Simulation summary

Pb₂HfTiO₆ (No. 99) by LDA → directional harmonic mean hole mass ⟨1/mh*⟩⁻¹ 0.484 mₑ
wurtzite ZnO (P63mc), +3% shear strain between [11-20] and [0001] by LDA (remark: without LO-TO splitting) → highest Γ-point phonon frequency 555 1/cm; vs experimental value: unstrained ZnO (P63mc): highest zone-centre phonon = 551.7 cm⁻¹ (single crystal, 10 K, inelastic neutron scattering)
tetragonal CsPb₂Cl₅ (No. 140), 3 GPa by PBE+D3(BJ) → calculated bandgap energy 3.71 eV; vs experimental value: CsPb2Cl5 (tetragonal layered, I4/mcm) at ambient pressure: optical gap = 4.27 eV (optical absorption)
YMnTlO₄ (No. 129) by PBE+U → largest single-site spin moment (m_max) 3.070 μB
CoPdCu (P-3m1), +1.5% biaxial strain in the (0001) plane, other dimensions held by WC → average DOS within approximately ±0.2 eV of the Fermi level 0.968 states/eV per atom, electron spin polarization in an energy window around EF -65.15 %, largest single-site spin moment (m_max) 1.776 μB
ScTlGe (No. 216) by r²SCAN → average DOS within approximately ±0.2 eV of the Fermi level 0.804 states/eV per atom, Fermi-surface average of vF 4.461 10⁵ m/s
Hf2MoCN2 (P3m1) by LAK → calculated bandgap energy 0.00 eV
WTe2, sheet by HSE06@PBE (remark: doubtful: the step to a band edge, which was taken from another method's bands, may not hold here) → ionization potential 4.84 eV
ordered W₀.₅Mo₀.₅ (No. 67), 12 GPa by r²SCAN → mean atomic volume 15.2 Å^3/atom
Ge₂Sc₂Te₅ (No. 156) by LDA → average DOS within approximately ±0.4 eV of the Fermi level 0.229 states/eV per atom
GeGa₄Te₇ (No. 164) by LAK → average DOS within approximately ±0.4 eV of the Fermi level 0.370 states/eV per atom
Co₅Pd₃ (No. 6) by PBEsol → net magnetic moment μ 1.20 μ_B/atom